Computed values

Formula  Symmetry  Case  Theory  Remark  Result  measured
Zn₂Ga₂Sn₂BiSb₅  C2  -  PET-OMat-S (machine-learned potential)  without LO-TO splitting  highest phonon wavenumber at q = 0 (without LO–TO splitting) 195 1/cm  -
Ba₂HgO₂Br₂  C2/m  +1.2% uniaxial strain along [001]  DFT-r2SCAN  -  strain-induced change in total energy 0.494 meV atom⁻¹; uniaxial normal stress (compression negative) 0.491 GPa  -
InAl₂N₃  I4̄m2  +0.5% biaxial strain in the (001) plane  DFT-PBEsol  without LO-TO splitting  highest phonon wavenumber at q = 0 (without LO–TO splitting) 709 1/cm  -
ordered W₀.₅Mo₁.₅Nb  Amm2  -  DFT-HSE06  -  mean atomic volume 16.2 A^3/atom  -
CsNbO₃  R3m  on the lattice of TlNbO3  DFT-HSE06  -  ⟨dNN⟩ 2.051 Å; average distance from the Cs site to its 12 nearest neighbors 2.911 Å  -
CdO  F4̄3m  at 9 GPa  WC  -  mean atomic volume 15.0 A^3/atom  CdO (Fm-3m) at ambient pressure: volume 12.94 Å³/atom (diffraction)
NaC₂O₂  C2/m  -  DFT-r2SCAN  -  mean atomic volume 12.3 A^3/atom  -
hexagonal-diamond Ge  P6₃/mmc  +1.2% biaxial strain in the (11-20) plane  SevenNet-l3i5 (machine-learned potential)  without LO-TO splitting  highest phonon wavenumber at q = 0 (without LO–TO splitting) 219 1/cm  unstrained Ge (4-layer polytype, P63/mmc): highest zone-centre phonon 299 cm⁻¹ (powder, Raman)